ordered Si₀.₁₂₅Ge₀.₈₇₅N₂ (space group R3̄, #148) was studied in PBEsol, where its calculated direct gap Eg,dir equals 2.783 eV.
wurtzite InSb (space group P63mc) (-2.4% uniaxial strain along [0001]) was studied in SCAN, where its volume per atom equals 34.2 Å3/atom. Experimentally, unstrained InSb (F-43m) has a volume of 33.85 Å³/atom (diffraction).
Within HSE06+BSE, ordered Cs₀.₅K₀.₅IO₃ (space group Pm, #6) ((001)-plane biaxial strain: +1.5%, cell clamped out of plane) is found to have a ground-state direct-exciton binding energy of 0.885 eV, an E_opt (first bright exciton) of 3.491 eV and a n_BSE(589 nm) of 1.906.
CoPt3Al12 (space group P4/mmm) was studied in PET-OMat-S (machine-learned potential), where its G_Hill equals 35.87 GPa, its Young's modulus E in the Hill approximation equals 98.96 GPa, its C11 equals 219.9 GPa, its C12 equals 94.87 GPa, its C13 equals 96.52 GPa and its C33 equals 214.8 GPa.